Calculated properties

crystal  symmetry  method  cell volume per atom [Å³ per atom]  measured
Be2MnCo  #225  DFT-PBEsol  9.0  -
Fe  #229  EAM (force field)  11.6  volume = 11.76 Å³/atom (298 K, diffraction)
Hf3TiS8  P-3m1  PET-OMAD-S+D3(BJ) (machine-learned potential)  19.4  -
Cu4In3Sn  #25  DFT-PBE  18.4  -